Simulation summary

When AsSbSe$_3$ [Pnma, no. 62] is calculated with rVV10, the a is 12.66 Å, the cell length b is 3.933 Å and the cell parameter along the c axis is 10.98 Å. In experiments on Bi2Te2Se (R-3m), the formation enthalpy is -112 kJ/mol. When Bi$_2$Te$_2$Se [R$\bar{3}$m, no. 166] is calculated with SevenNet-l3i5+D3(BJ) (machine-learned potential), the formation enthalpy is -0.32 eV per atom. When a (111) slab of fluorite-type CoSi$_2$ [Fm$\bar{3}$m, no. 225] (12.4 Å film) is calculated with MACE-MPA-0 (machine-learned potential), the γ$_{surf}$ is 1.51 J/m^2. As measured, Mg (P63/mmc) has a volume of 23.24 Å³/atom (diffraction). When body-centered cubic Mg is calculated with MEAM (force field), the average volume per atom is 22.8 Å^3/atom. In experiments on Gd2O3 (Ia-3), the formation enthalpy is -1819.6 kJ/mol (298.15 K). When hexagonal Gd2O3 [P-3m1] is calculated with DFT (PBEsol), the formation enthalpy is -3.52 eV per atom. We ran PBE+U on the neutral point defect $\mathrm{H_{i}}$ in CrKO$_2$ [C2/m, no. 12] (32-atom cell) and found that its total spin magnetic moment of the cell is 1 μ_B and its maximum local spin moment is 3.660 μ_B. We ran r2SCAN meta-GGA on the point defect $\mathrm{Cu_{Zn}}$ (site 3 of 5) in Zn$_5$CdSe$_5$Te [Cm, no. 8] (20% Cu) and found that its a is 15.19 Å, its cell length b is 4.050 Å, its cell parameter along the c axis is 9.805 Å, its avg. dopant–NN distance (4 neighbors) is 2.420 Å and its change in average atomic volume is -1.973 %. We ran PET-OMAD-S (machine-learned potential) on a (010) slab of orthorhombic FeS$_2$ (5.4 Å film) and found that its γ$_{surf}$ is 1.41 J/m^2. We ran DFT (PBEsol) on a (11$\bar{2}$0) slab of NiPtCo [P3m1, no. 156] (3.9 Å film) and found that its mean nearest-neighbour distance is 2.381 Å, its slab thickness between the outermost nuclei is 2.661 Å and its shortest interatomic distance is 2.207 Å. We ran DFT (PBEsol) on the point defect $\mathrm{Cu_{Zn}}$ in ZnNi$_3$ [Pm$\bar{3}$m, no. 221] (12.5% Cu) and found that its DOS within ~0.4 eV of E$_F$ is 1.264 states/eV per atom, its spin polarisation near the Fermi level is -31.48 %, its total spin magnetic moment of the cell is 9.172 μ_B and its maximum local spin moment is 0.401 μ_B. When the neutral point defect $\mathrm{V_{Si}}$ (site 1 of 3) in ordered Ge$_{1.5}$Si$_{1.5}$C [P3m1, no. 156] (32-atom cell, from the pure elements) is calculated with PET-OMat-S (machine-learned potential), the formation energy E$_f$ is 2.22 eV. We ran MACE-MPA-0 (machine-learned potential) on YLaN$_2$ [P4/mmm, no. 123] and found that its average volume per atom is 16.9 Å^3/atom. We ran DFT (PBEsol) on the (010) surface of SnSiO4 [Cmmm] (12.9 Å film) and found that its ionization energy is 7.31 eV. We ran SevenNet-0 (machine-learned potential) on InGa2AlO6 [Cm] (remark: doubtful: the cell and its end members may not have kept one structure) and found that its enthalpy of mixing ΔH$_{mix}$ from the Cm end members Ga$_3$AlO$_6$ and In$_3$AlO$_6$ is -11.43 meV per atom. We ran HSE06@PBE on the neutral point defect $\mathrm{V_{Se}}$ (3-fold site) in a sheet of ordered Sb$_2$S$_{0.5}$SeTe$_{1.5}$ (20-atom cell) (remark: doubtful) and found that its ionization energy is 4.20 eV. We ran DFT (PBE) on a (11$\bar{2}$0) slab of Al$_2$ScP$_3$ [P$\bar{6}$m2, no. 187] (7.2 Å film) and found that its calculated band gap is 0.00 eV. When a (110) slab of ordered Hf$_{1.5}$Ti$_{0.5}$CN [P4mm, no. 99] (4.5 Å film) is calculated with PET-OMAD-S (machine-learned potential), the γ$_{surf}$ is 1.62 J/m^2. When the (110) surface of Ba3ZnP2S [P4/mmm] (13.2 Å film) is calculated with DFT (PBE), the γ$_{surf}$ is 0.31 J/m^2. When CdMg$_2$C$_3$N$_6$ [C2/m, no. 12] is calculated with HSE06 hybrid DFT, the calculated band gap is 4.23 eV. We ran DFT-LDA on a (010) slab of beta-NaFeO2-type GaLiS$_2$ (3.9 Å film) and found that its ionization energy is 6.74 eV. When Zr$_4$Nd$_3$LaO$_{14}$ [R$\bar{3}$m, no. 166] is calculated with MACE-MPA-0 (machine-learned potential), the average volume per atom is 14.4 Å^3/atom. When a (100) film of ZrO$_2$ (about 9 Å thick, with Sn for the outermost Zr) is calculated with DFT (PBEsol), the mean nearest-neighbour distance is 2.082 Å, the thickness between the outermost atoms is 7.377 Å and the d$_{NN}$ between a substituted site and the rest of the film is 2.033 Å. When the neutral point defect $\mathrm{O_{i}}$ in Nb$_2$PdO$_3$S$_3$ [Cm, no. 8] (27-atom cell, from the pure elements) is calculated with MACE-MPA-0 (machine-learned potential) (remark: doubtful: it includes the strain energy of another functional's geometry), the formation energy E$_f$ is -0.89 eV. We ran HSE06 hybrid DFT on the point defect $\mathrm{Cl_{O}}$ (next to 1 Fe and 1 Nb) in NbFeBa$_2$O$_6$ [P4/mmm, no. 123] (16.7% Cl) (remark: not the ground state) and found that its total spin magnetic moment of the cell is 4.08 μ_B and its maximum local spin moment is 3.859 μ_B. When the neutral point defect $\mathrm{C_{i}}$ in SnSi$_5$C$_6$ [C2, no. 5] (36-atom cell) is calculated with r2SCAN meta-GGA, the total spin magnetic moment of the cell is 2 μ_B and the maximum local spin moment is 0.427 μ_B. When the point defect $\mathrm{Cl_{S}}$ in a sheet of MoS$_2$ (7.14% Cl) is calculated with DFT-LDA (remark: doubtful), the work function is 4.45 eV. When the (110) surface of InAlN2 [I-42d] (4.9 Å film) is calculated with BLYP, the CBM depth below vacuum is 4.01 eV. When ordered Ta$_{0.5}$Nb$_{0.5}$Br$_{2.5}$Cl$_{1.5}$ [P1, no. 1] is calculated with PBE+D3(BJ), the bulk modulus K is 16 GPa. We ran GFN1-xTB (tight binding) on CuPt-ordered Al$_{0.5}$Ga$_{0.5}$As [R3m, no. 160] and found that its average volume per atom is 22.8 Å^3/atom. When the neutral point defect $\mathrm{C_{i}}$ in ordered Ta$_{0.5}$Nb$_{1.5}$VC$_3$ [C2/m, no. 12] (36-atom cell, from the pure elements) is calculated with PET-OMAD-S (machine-learned potential), the formation energy E$_f$ is 2.80 eV. We ran r2SCAN meta-GGA on the point defect $\mathrm{As_{Ge}}$ (site 4 of 6) in ordered Sn$_{0.25}$Si$_{0.25}$Ge$_{0.5}$ [Pmm2, no. 25] (16.7% As) and found that its a is 4.194 Å, its cell length b is 4.204 Å, its cell parameter along the c axis is 17.23 Å, its avg. dopant–NN distance (4 neighbors) is 2.498 Å and its change in average atomic volume is 1.526 %. When the point defect $\mathrm{Pd_{Ni}}$ (next to 10 Al and 2 Ni) in Al$_4$Ni$_3$ [C2/m, no. 12] (16.7% Pd) is calculated with DFT (PBEsol), the DOS within ~0.4 eV of E$_F$ is 0.258 states/eV per atom.